{"compound": "GeV2O7", "space_group": "No. 14", "method": "r2SCAN+rVV10", "volume [Å³ per atom]": 12.1}
{"compound": "LiVO2", "space_group": "No. 141", "method": "r2SCAN+U", "volume [Å³ per atom]": 8.9}
{"compound": "ZrNbMoN2", "space_group": "No. 129", "method": "r²SCAN", "volume [Å³ per atom]": 12.3}
{"compound": "La2PtGe2", "space_group": "No. 109", "system": "without spin polarization", "method": "r²SCAN", "volume [Å³ per atom]": 24.7}
{"compound": "Co2GaB", "space_group": "No. 38", "method": "r²SCAN", "volume [Å³ per atom]": 9.9}
{"compound": "YCu2", "space_group": "No. 74", "method": "r²SCAN", "volume [Å³ per atom]": 17.6, "measured": "volume 18.07 Å³/atom (diffraction)"}
{"compound": "Zr2MnRu", "space_group": "No. 225", "method": "r²SCAN", "volume [Å³ per atom]": 17.8}
{"compound": "Li2Nb2Fe3CoP4", "space_group": "No. 111", "method": "r²SCAN", "volume [Å³ per atom]": 13.1}
{"compound": "V3Tc3MnRu", "space_group": "No. 99", "method": "r2SCAN+rVV10", "volume [Å³ per atom]": 13.5}
{"compound": "Sr2ZnSiS5", "space_group": "No. 14", "method": "r²SCAN", "volume [Å³ per atom]": 23.2}
{"compound": "YIn3O6", "space_group": "No. 206", "method": "r²SCAN", "volume [Å³ per atom]": 13.6}
{"compound": "HfTa2O7", "space_group": "No. 62", "method": "r2SCAN+rVV10", "volume [Å³ per atom]": 11.4}
{"compound": "W6B", "space_group": "Amm2", "method": "r²SCAN", "volume [Å³ per atom]": 14.7}
{"compound": "Li3CaAgSeI4", "space_group": "No. 156", "method": "r²SCAN", "volume [Å³ per atom]": 31.7}
{"compound": "Au2SnO4", "space_group": "No. 10", "method": "r2SCAN+rVV10", "volume [Å³ per atom]": 17.4}
{"compound": "RuCu3Si3", "space_group": "No. 11", "method": "r²SCAN", "volume [Å³ per atom]": 12.2}
{"compound": "Ni2GaSiS4", "space_group": "I-4", "method": "r2SCAN+rVV10", "volume [Å³ per atom]": 16.8}
{"compound": "SrCo2O4", "space_group": "Pmmn", "system": "no spin", "method": "r2SCAN+U", "volume [Å³ per atom]": 11.5}
{"compound": "La2HfO4", "space_group": "No. 227", "method": "r²SCAN", "volume [Å³ per atom]": 17.0}
{"compound": "Pa2Sn4O9", "space_group": "No. 87", "method": "r²SCAN", "volume [Å³ per atom]": 18.4}
{"compound": "Hf2WO7", "space_group": "No. 1", "method": "r2SCAN+rVV10", "volume [Å³ per atom]": 11.9}
{"compound": "BiSb2Se5", "space_group": "No. 12", "method": "r2SCAN+rVV10", "volume [Å³ per atom]": 27.9}
{"compound": "palmierite-type Ba3Nb2O8", "space_group": "No. 166", "method": "r²SCAN", "volume [Å³ per atom]": 17.4, "measured": "volume 17.29 Å³/atom (diffraction)"}
{"compound": "Li2Au5Al", "space_group": "No. 55", "method": "r²SCAN", "volume [Å³ per atom]": 15.8}